Calculated properties

tetragonal TiAu2 [I4/mmm] | AM05 | volume per atom: 16.4 Å³ per atom; vs expt.: volume = 16.74 Å³/atom (diffraction)
B2 TlCl | HSE06 | theoretical lowest direct bandgap: 2.94 eV; vs expt.: smallest direct gap = 3.42 eV
alpha-Bi2O3, geometry optimized with r2SCAN | PBEsol with ACBN0's U's | theoretical bandgap: 3.23 eV; vs expt.: band gap = 2.8 eV (approximate)
fluorite CdF2 [Fm-3m] | PBE+D3 | compressional wave velocity v_p: 4.71 km/s | transverse speed of sound: 2.16 km/s | Debye temperature: 297 K; vs expt.: longitudinal speed of sound = 4.829 km/s (fluorite, 295 K, Hill average of single-crystal constants, ultrasonic pulse), transverse speed of sound = 2.26 km/s (fluorite, 295 K, Hill average of single-crystal constants, ultrasonic pulse), Debye temperature = 328 K